rock-salt GeS in Fm3̄m by r2SCANh => volume 19.7 Å³/atom; vs experimental value: GeS (Pnma): volume = 20.48 Å³/atom (diffraction)
TeS₂O₈ in P1̄ by r2SCAN+rVV10 => volume 13.0 Å³/atom
Tl₃GeTe₃ in R3̄ by r2SCAN+rVV10 => volume 33.3 Å³/atom
Fe2GeS4 in P-42m by DFT (r2SCAN) => volume 20.5 Å³/atom
Ti₂NbO in Cmmm by r2SCAN+rVV10 => volume 13.6 Å³/atom
Cs₂ZnSnTe₄ in C2/c by r2SCAN+rVV10 => volume 40.8 Å³/atom
SiC in P6₃ by hybrid DFT (HSE06) => volume 10.7 Å³/atom; vs experimental value: SiC (R3m): volume = 10.35 Å³/atom (diffraction)
IrSiTe in P21/c by HSEsol => volume 18.7 Å³/atom
V₂WRe in Fm3̄m by DFT (r2SCAN) => volume 14.1 Å³/atom
Hf₂Te in Pnma by DFT (r2SCAN) => volume 22.1 Å³/atom
Ca₃Sc₄O₈ in P4₃32 by DFT (r2SCAN) => volume 12.6 Å³/atom
rutile TaO₂ in P4₂/mnm by r2SCAN+rVV10 => volume 11.6 Å³/atom; vs experimental value: TaO2 (I41/a): volume = 11.31 Å³/atom (diffraction)
LiAl₃ in R3̄m by DFT (r2SCAN) => volume 16.2 Å³/atom
PbTiO3 in Cmc21 by hybrid DFT (HSE06) => volume 16.9 Å³/atom; vs experimental value: PbTiO3 (P4mm): volume = 12.66 Å³/atom (90 K, diffraction)
Hf₂TiGeO₈ in I4̄2m by DFT (r2SCAN) => volume 10.3 Å³/atom
SrLaTiN₃ in P4/nmm by DFT (r2SCAN) => volume 15.9 Å³/atom